r²SCAN predicts that InGaAs2 (R-3m) (+1.5% biaxial strain in the (11-20) plane, other dimensions held) has a calculated electronic band gap of 0.00 eV. In experiments on Ga0.5In0.5As (alloy, F-43m), the band gap is 0.72 eV (polycrystal, 300 K, direct, n = 5e16 to 2.5e18 cm-3, photoconductivity).
MS-PBEl gives WGe2 (I4/mmm, No. 139) (biaxially strained by -2.4% in the (110) plane) a calculated electronic band gap of 0.00 eV.
DD-r²SCANH predicts that MgCdSSe (R3m, No. 160) (ε_[0001] = -0.75%, uniaxial) has a calculated electronic band gap of 2.91 eV.
RS-DDH gives β-Li3N (+1.5% shear deformation between [11-20] and [1-100]) a calculated electronic band gap of 2.58 eV. As measured, unstrained Li3N (P6/mmm) has a band gap of 2.2 eV (300 K).
BEEF-vdW gives LaRhNiSnSb (P4/nmm, No. 129) (biaxially strained by -3% in the (100) plane) a calculated electronic band gap of 0.00 eV.
SCAN+rVV10 predicts that ZrV2C2 (Immm, No. 71) has a calculated electronic band gap of 0.00 eV.
LDA gives ordered Ga0.8Al0.2Sb (Cm, No. 8) ((11-20) biaxial strain, ε∥ = +1.6%, ε⊥ = 0) a calculated electronic band gap of 0.00 eV. As measured, Ga0.8Al0.2Sb (alloy, F-43m) has a band gap of 0.94 eV (300 K, cast ingot, p-type 8.6e17 to 2.8e18 cm-3, optical).
LDA predicts that Cu4Cd2SiGeS8 (Amm2, No. 38) (with the lattice vectors of Cu4Zn2SiGeS8) has a calculated electronic band gap of 1.10 eV.
r²SCAN gives Zr8In4Cd3Ga (I4/mmm, No. 139) a calculated electronic band gap of 0.00 eV.
HSE gives ordered In0.75Al0.25P (R-3m, No. 166) (ε_[0001] = +3%, uniaxial) a calculated electronic band gap of 0.00 eV. Experiment gives In0.75Al0.25P (alloy, P63mc) a band gap of 2.05 eV (nanostructure, 300 K, cathodoluminescence).
r²SCAN+D3(BJ) gives MgCuAgZn6 (Cm, No. 8) (biaxially strained by +1.5% in the (010) plane) a calculated electronic band gap of 0.00 eV.
PBE0@PBE gives CuAu-ordered In0.5Ga0.5P (P-4m2, No. 115) ((001) biaxial strain, ε∥ = +2.4%, ε⊥ = 0) a calculated electronic band gap of 2.12 eV. Experimentally, unstrained In0.5Ga0.5P (phase not stated) has a band gap of 1.8 eV.